Calculations on zinc-blende GaP ((110) biaxial strain, ε = +1%) with DFT (LDA) yield a calculated minimum vertical band gap of 1.546 eV. Experimentally, unstrained GaP (F-43m) has a smallest direct gap of 2.76 eV (300 K). With PET-OMat-S (machine-learned potential), we obtain for KYS2 (space group R-3m) (+3% biaxial strain in the (0001) plane) an E_strain of 14.14 meV/atom and an average of the two in-plane principal stresses (tension taken as positive) of 2.774 GPa. Calculations on InB2N2As (space group Cm) with PET-OMAD-S (machine-learned potential) yield an enthalpy of formation of -0.08 eV per atom. Calculations on an atomically thin sheet of GaSBr with PBE0@PBE yield a calculated energy band gap of 3.06 eV. With MACE-MPA-0 (machine-learned potential), we obtain for β-KBiS2 an enthalpy of formation of -0.81 eV per atom. With DFT (LDA), we obtain for CaPb3 (space group Pm-3m) (remark: doubtful) a density of states within about 0.2 eV of the Fermi energy of 0.384 states/eV per atom and a mean Fermi speed of 4.788 10⁵ m/s. With DFT-PBEsol, we obtain for ordered Ge0.5Si0.5O2 (space group P321) (P321 site ordering, fraction of unlike pairs = 25%) a total energy with respect to the P63-ordered phase of -8.352 meV/atom. Calculations on MgVF5 (space group C2/c) with PBE+U yield a maximum site-projected spin moment of 1.900 Bohr magnetons. Calculations on Ge2Si3 (space group Cm) with DFT-PBEsol yield a min. Si–1NN distance of 2.348 angstrom and a d_max from Si to its first coordination shell of 2.416 angstrom. With PET-OMAD-S (machine-learned potential), we obtain for Ti2VC3 (space group Immm) ((100) biaxial strain, ε = -1%) an atomic volume of 9.3 A^3/atom. With DFT-r2SCAN, we obtain for Mg2Cu (space group P6222) (-2% uniaxial strain along [1-100]) an atomic volume of 17.5 A^3/atom. Measurements on unstrained Mg2Cu (Fddd) find a volume of 18.22 Å³/atom (diffraction). Calculations on ordered Cs0.5K0.5GeBr3 (space group Pm) (ε_[100] = -3%, uniaxial) with DFT-PBEsol yield an E_strain of 1.312 meV/atom and a uniaxial tensile stress (negative in compression) of -0.395 GPa. With SevenNet-l3i5 (machine-learned potential), we obtain for BiRuAl2O6 (space group R3) an elastic stiffness c44 of 69.95 GPa, a Poisson's ratio (Voigt–Reuss–Hill average) of 0.306, an isotropic aggregate VP of 6.033 km/s, a polycrystalline transverse sound velocity of 3.191 km/s and a Debye temperature from elastic constants of 482.2 K. Calculations on BiFeO3 (space group P4mm) (at 2 GPa) with DFT-HSE06 yield a maximum site-projected spin moment of 4.080 Bohr magnetons. In the lab, BiFeO3 (rhombohedrally distorted perovskite, R3c) at ambient pressure shows an ordered moment of 4.11 μB (single crystal, for Fe). With PBE+D3(BJ), we obtain for InS (space group P-6m2) a calculated minimum vertical band gap of 0.748 eV. Experimentally, InS (Pnnm) has a smallest direct gap of 2.44 eV (single crystal, 300 K, optical measurements). With WC, we obtain for Nb2AgCu3 (space group P3m1) a density of states within about 0.2 eV of the Fermi energy of 0.647 states/eV per atom. Calculations on ordered AlP0.5As0.5 (space group R3m) with DFT-PBE yield a CBM effective mass of 0.33 m_0. Calculations on WVC2 (space group Pmm2) with DFT-PBEsol yield an atomic volume of 9.7 A^3/atom. With MACE-MPA-0 (machine-learned potential), we obtain for KNbS3 (space group R3m) a lowest optical phonon frequency at Γ (imaginary shown as negative) of 72.04 1/cm. Calculations on PbZn3S4 (space group P3m1) with PW91 yield a calculated energy band gap of 0.75 eV. Calculations on SrNb2C2 (space group P2/m) with DFT-PBEsol yield a density of states within about 0.2 eV of the Fermi energy of 0.577 states/eV per atom. Calculations on Cu2O (space group Pn-3m) with DFT-r2SCAN yield an elastic stiffness c44 of 5.80 GPa, a Poisson's ratio (Voigt–Reuss–Hill average) of 0.472, an isotropic aggregate VP of 4.727 km/s, a polycrystalline transverse sound velocity of 1.085 km/s and a Debye temperature from elastic constants of 157.6 K. In the lab, it shows a C44 of 13.6 GPa (cuprite, 293 K), a Poisson's ratio of 0.455 (Cu2O type, Hill average from single-crystal elastic constants, ultrasonic pulse), a longitudinal speed of sound of 4.5 km/s (single crystal) and a Debye temperature of 188 K. With WC, we obtain for CsCl-type LuIr ((001) biaxial strain, ε = -0.5%) (remark: doubtful) a density of states within about 0.2 eV of the Fermi energy of 0.219 states/eV per atom and a mean Fermi speed of 2.390 10⁵ m/s. With DFT-PBE, we obtain for ordered Ga0.5Al0.5Sb (space group P-4m2) (+3% strain along the [110] axis, no transverse cell relaxation) a lowest optical phonon frequency at Γ (imaginary shown as negative) of 60.90 1/cm.